{"formula": "LaPd2Si3", "sg": "P6/mmm", "xc": "PET-OMat-S (machine-learned potential)", "remark": "without LO-TO splitting", "maximum zone-center phonon frequency (no LO-TO splitting) [cm-1]": 326}
{"formula": "palladium nickel germanide (Pd₅NiGe₃)", "sg": "Amm2", "case": "+3.6% uniaxial deformation along [010]", "xc": "DFT-PBEsol", "longest Ge–neighbour distance in the first coordination sphere [Å]": 2.784, "mean transverse normal strain [%]": -1.565}
{"formula": "In3GaTeSe3", "sg": "P3m1", "case": "-2.4% uniaxial strain along [1-100]", "xc": "PBE+D3(BJ)", "E_strain [meV atom⁻¹]": 2.822, "longitudinal stress in uniaxial tension (+) or compression (−) [GPa]": -1.229}
{"formula": "Fe₂Co₄InAl intermetallic", "sg": "R-3m", "case": "(0001) biaxial strain, ε_∥ = +3.6%, ε_⊥ = 0", "xc": "DFT (LDA)", "remark": "doubtful", "density of electronic states g(E) within roughly 0.2 eV on either side of the Fermi level [states/eV per atom]": 0.434, "spin polarization around the Fermi energy [%]": -3.85}
{"formula": "Zr3N", "sg": "R-3c", "case": "-0.75% biaxial strain in the (0001) plane", "xc": "PET-OMAD-S (machine-learned potential)", "remark": "without LO-TO splitting", "maximum zone-center phonon frequency (no LO-TO splitting) [cm-1]": 526}
{"formula": "magnesium zinc oxide (MgZnO₂)", "sg": "P3m1", "case": "-1.6% uniaxial deformation along [0001]", "xc": "PET-OMat-S (machine-learned potential)", "volume per atom [Å^3/atom]": 12}
{"formula": "WCo2", "sg": "P-3m1", "xc": "DFT (LDA)", "remark": "doubtful", "total magnetic moment per atom [μ_B/atom]": 0.1}
{"formula": "BaSrTi₂O₆ (BST50)", "sg": "P4/mmm", "case": "-3% uniaxial deformation along [001]", "xc": "DFT-PBEsol", "volume per atom [Å^3/atom]": 12}
{"formula": "cadmium molybdenum carbide (Cd₂MoC₂)", "sg": "Imm2", "xc": "DFT-PBE", "volume per atom [Å^3/atom]": 19}
{"formula": "scandium gallium aluminum nitride (Sc₂Ga₂AlN₅)", "sg": "C2/m", "xc": "DFT-r2SCAN", "density [g/cm³]": 5.369, "average nearest-neighbor distance ⟨d_NN⟩ [Å]": 2.066, "a [Å]": 10.12, "cell length b [Å]": 3.083, "c [Å]": 7.488, "conventional-cell β [degrees]": 120.3}
{"formula": "Ge₃O₈Sn", "sg": "C2/m", "case": "+1% uniaxial deformation along [001]", "xc": "GW (G0W0@PBE)", "calculated E_g^dir [eV]": 3.494}
{"formula": "B2 TiRu", "sg": "Pm-3m", "xc": "AM05", "density of electronic states g(E) within roughly 0.2 eV on either side of the Fermi level [states/eV per atom]": 0.269, "mean Fermi velocity ⟨v_F⟩ [10⁵ m/s]": 6.332, "Drude plasma energy ħω_p averaged over directions [eV]": 4.688, "orientationally averaged ρλ figure of merit [10⁻¹⁶ Ω m²]": 15.74}
{"formula": "zirconium titanium silicide (Zr₃Ti₅Si₈)", "sg": "Pmm2", "case": "under an applied pressure of 4 GPa", "xc": "DFT-PBE", "longest Si–neighbour distance in the first coordination sphere [Å]": 3.196, "ΔV/V [%]": -3.246}
{"formula": "CdMgSSe", "sg": "Pmm2", "xc": "DFT-HSE06", "calculated E_g^dir [eV]": 2.711}
{"formula": "CaH4MgO4", "case": "sheet", "xc": "optB88-vdW", "electron affinity χ [eV]": 1.0}
{"formula": "MoSSe", "sg": "P-6m2", "case": "at 2 GPa", "xc": "GFN1-xTB (tight binding)", "remark": "doubtful: it relaxed to a cell whose proportions differ from the given one's by over 8%", "lowest zone-centre optic mode frequency (negative when imaginary) [cm-1]": 25.06}
{"formula": "Sc2TaNbO8", "sg": "C2", "xc": "DFT-PBEsol", "energy per atom referenced to the P2-ordered phase with 75% unlike pairs [meV atom⁻¹]": 39.94}
{"formula": "HgNa₂O₄Si", "sg": "C222₁", "xc": "DFT-r2SCAN", "calculated E_g^dir [eV]": 2.143}
{"formula": "Fe3Co2Mn", "sg": "P4/mmm", "case": "-3% biaxial strain in the (001) plane, other dimensions held", "xc": "DFT-PBE", "total magnetic moment per atom [μ_B/atom]": 2.0}
{"formula": "Mn4Ni3Pd", "sg": "Im-3m", "case": "at 4 GPa", "xc": "DFT (LDA)", "volume per atom [Å^3/atom]": 11}
{"formula": "low quartz (silica)", "observed": "electronic permittivity = 2.4 (α-quartz), refractive index = 1.553 (quartz, at 589.3 nm, 293 K), size of the birefringence = 0.009 (quartz (amethyst), single crystal)", "xc": "DFT (LDA)", "lowest zone-centre optic mode frequency (negative when imaginary) [cm-1]": 128.3, "ε_∞ (isotropic average)": 2.530, "mean long-wavelength refractive index": 1.591, "n_e − n_o": 0.011}
{"formula": "layered perovskite MoO₄Sr₂", "sg": "I4/mmm", "xc": "DFT-PBEsol", "volume per atom [Å^3/atom]": 14}
{"formula": "indium gallium aluminum phosphide (InGa₂Al₂P₅)", "sg": "R3m", "case": "biaxially strained by +1.5% in the (11-20) plane", "xc": "DFT-PBE", "average electron effective mass [m₀]": 0.11}
{"formula": "Mo₃Se₂Te₆W", "sg": "Imm2", "case": "shear strain of +1.5% between the [001] and [100] directions", "xc": "rVV10", "remark": "doubtful", "hole conductivity effective mass (directional harmonic mean) [m₀]": 1.337}
{"formula": "CsPbCl2Br", "sg": "P4/mmm", "case": "+2.4% biaxial strain in the (100) plane", "observed": "unstrained CsPbCl2Br (alloy, Pnma): band gap = 2.88 eV", "xc": "rSCAN", "calculated bandgap energy [eV]": 2.2}
{"formula": "hafnium zirconium oxide (Hf₄ZrO₁₀)", "sg": "C2/m", "xc": "SevenNet-l3i5 (machine-learned potential)", "E_form [eV/atom]": -3.4}
{"formula": "Al₂NP", "sg": "P3m1", "xc": "PET-OMAD-S (machine-learned potential)", "bulk modulus B_0 [GPa]": 109}
{"formula": "CaAu₂Cd intermetallic", "sg": "Fm-3m", "xc": "optB88-vdW", "volume per atom [Å^3/atom]": 21}
{"formula": "GeO₂Pb", "sg": "Cmc2₁", "xc": "rev-vdW-DF2", "average electron effective mass [m₀]": 0.34}
{"formula": "aluminum lutetium scandium oxide (Al₂LuScO₆)", "sg": "P-6m2", "xc": "SevenNet-l3i5 (machine-learned potential)", "volume per atom [Å^3/atom]": 12}
{"formula": "lanthanum manganese fluoride (LaMn₃F₁₅)", "sg": "R3m", "xc": "PBE+U", "volume per atom [Å^3/atom]": 14}
{"formula": "HfSnO4", "sg": "Cmmm", "case": "-0.5% uniaxial strain along [010]", "xc": "DFT (LDA)", "lowest zone-centre optic mode frequency (negative when imaginary) [cm-1]": 93.19}